Simulation summary

At the SevenNet-l3i5 (machine-learned potential) level, AlAs3Ga4P2 in R3m, No. 160 shows a lowest q = 0 optical phonon frequency ν_opt (minus sign if imaginary) of 43.68 cm-1.
According to PBEsol, sinoite (N2OSi2) has a volume of 12 Å³/atom. As measured, N2OSi2 (Cmc21) has a volume of 11.70 Å³/atom (diffraction).
At the mBEEF level, marcasite FeS2 in Pnnm, No. 58 shows a volume of 13 Å³/atom. Experiment gives FeS2 (Pnnm) a volume of 13.61 Å³/atom (diffraction).
According to r²SCAN, C2Co4CuFeSc2 in I4/mmm, No. 139 (remark: doubtful: the cell and its end members may not have kept one structure) has a ΔH_mix relative to ScFeCo2C (P4/mmm) and ScCuCo2C (P4/mmm) of 16.39 meV atom⁻¹.
At the SCAN0 level, rutile GeO2 in P4_2/mnm, No. 136 shows a calculated E_g (direct) of 4.900 eV. Measurements on it find a band gap of 4.68 eV (rutile).
According to PBEsol, B1 InSe (uniaxial [001] strain of +2%) has a volume of 25 Å³/atom.
According to LDA, Al4GaInN4P2 in Cm, No. 8 (remark: doubtful: it includes the strain energy of another functional's geometry) has a formation enthalpy of -0.7 eV per atom.
According to PBEsol, AsAu3KNa2Sb in R3m, No. 160 has a formation enthalpy of -0.4 eV per atom.